Calculated properties

SrAg2GeTe4 in I222 by r²SCAN+rVV10 → bulk modulus B 34 GPa
double perovskite Ca2MgWO6 by r2SCAN meta-GGA → bulk modulus B 150 GPa
Li2Cr2(PO4)3 in P-1 by r²SCAN+rVV10 → bulk modulus B 97 GPa
Ta3Mn2 in I4/mmm by r2SCAN meta-GGA → bulk modulus B 243 GPa
SrCu3Si2 in C2/m by r2SCAN meta-GGA → bulk modulus B 90 GPa
DySb in Fm-3m by r2SCAN meta-GGA → bulk modulus B 66 GPa
NaAlP2S6 in P-31c by r2SCAN meta-GGA → bulk modulus B 22 GPa
Ag7Sn in P-6m2 by r²SCAN+rVV10 → bulk modulus B 105 GPa
MnCo8 in I4/mmm by r2SCAN meta-GGA → bulk modulus B 195 GPa
SrMg2P2 in P-3m1 by r2SCAN meta-GGA → bulk modulus B 58 GPa
Co2Si in Pnma by r²SCAN+rVV10 → bulk modulus B 242 GPa
Ga2CrTe4 in P-3m1 by r2SCAN meta-GGA → bulk modulus B 23 GPa
Hf2Te in C2/m by DFT (PBEsol) → bulk modulus B 88 GPa
AgCd2GaSe4 in Cm by r²SCAN+rVV10 → bulk modulus B 51 GPa
TcSi in P2_13 by r2SCAN meta-GGA → bulk modulus B 242 GPa
NaPt5Be4 in Pmmm by r2SCAN meta-GGA → bulk modulus B 81 GPa
beta-Si3N4 in P63/m by r2SCAN meta-GGA → bulk modulus B 255 GPa; vs measured: bulk modulus 270 GPa (equation of state)
AcSiSe3 in P2_1/c by r2SCAN meta-GGA → bulk modulus B 41 GPa
Cr5S8 in C2/m by r2SCAN meta-GGA → bulk modulus B 70 GPa
ordered InSe0.75S0.25 in R3m by r²SCAN+rVV10 → bulk modulus B 28 GPa
ordered Ba2GeTe2.5Se1.5 in P1 by r²SCAN+rVV10 → bulk modulus B 29 GPa
Sc3AsTe2 in R-3m by r2SCAN meta-GGA → bulk modulus B 75 GPa
Sc6O in P-31m by r²SCAN+rVV10 → bulk modulus B 74 GPa
HfNF in P21/c by r2SCAN meta-GGA → bulk modulus B 157 GPa